Computed values

Calculations on rhombohedral Na4BaP2 [No. 166] with r2SCAN+rVV10 yield a volume of 25.0 Å³ per atom.
Calculations on triclinic C13H20Br2N4Ni [No. 2] with r2SCAN+rVV10 yield a volume of 9.7 Å³ per atom.
With r²SCAN, we obtain for monoclinic Ce3Pu2TaN6 [No. 12] a volume of 14.5 Å³ per atom.
Calculations on triclinic C14H14N4O3 [No. 2] with r2SCAN+rVV10 yield a volume of 9.1 Å³ per atom.
Calculations on triclinic Mg3V5O4(BO3)4 [No. 1] with r2SCAN+U yield a volume of 9.7 Å³ per atom.
Calculations on monoclinic BaMg3Ag2 [No. 12] with r²SCAN yield a volume of 26.4 Å³ per atom.
Calculations on rhombohedral LiSn3Sb(PO4)6 [No. 146] with r²SCAN yield a volume of 13.1 Å³ per atom.
With r²SCAN, we obtain for orthorhombic Zr3PtAl3 [No. 63] a volume of 18.8 Å³ per atom.
With r²SCAN, we obtain for tetragonal Ca2Mg2GeSi [No. 99] a volume of 23.4 Å³ per atom.
Calculations on Ti4V2Ga3 [C2/m] with r²SCAN yield a volume of 15.5 Å³ per atom.
With r2SCAN+rVV10, we obtain for monoclinic TlAuUTe3 [No. 11] a volume of 32.5 Å³ per atom.
Calculations on SrPtSb2 [Cmcm] with r2SCAN+rVV10 yield a volume of 26.6 Å³ per atom.
With r2SCAN+U, we obtain for triclinic RaSr3Co4O12 [No. 1] a volume of 12.7 Å³ per atom.
Calculations on tetragonal Hf2Ag3 [No. 129] with r²SCAN yield a volume of 18.8 Å³ per atom.
With r²SCAN, we obtain for orthorhombic Sr2AgZn3 [No. 44] a volume of 25.5 Å³ per atom.
With r²SCAN, we obtain for monoclinic Cu2O(SeO4) [No. 12] a volume of 12.6 Å³ per atom.
Calculations on monoclinic AgCuF4 [No. 15] with r²SCAN yield a volume of 12.6 Å³ per atom.
With r²SCAN, we obtain for cubic Sc11Os4 [No. 225] a volume of 19.8 Å³ per atom. In experiments on Sc11Os4 (Fm-3m), the volume is 19.80 Å³/atom (diffraction).
Calculations on KErO2 [R-3m] with r²SCAN yield a volume of 15.6 Å³ per atom. When it is measured, the volume is 15.78 Å³/atom (diffraction).
With r²SCAN, we obtain for tetragonal GdLuCu2O2S2 [No. 99] a volume of 15.0 Å³ per atom.
Calculations on monoclinic Y6C2PSe3 [No. 12] with r²SCAN yield a volume of 21.3 Å³ per atom.
With r²SCAN, we obtain for Ti3CuN [Pm-3m] a volume of 13.4 Å³ per atom.
With r²SCAN, we obtain for CaMgAu4Zn2 [R-3m] a volume of 18.6 Å³ per atom.
Calculations on rhombohedral Tl3Y3HfS8 [No. 166] with r2SCAN+rVV10 yield a volume of 26.6 Å³ per atom.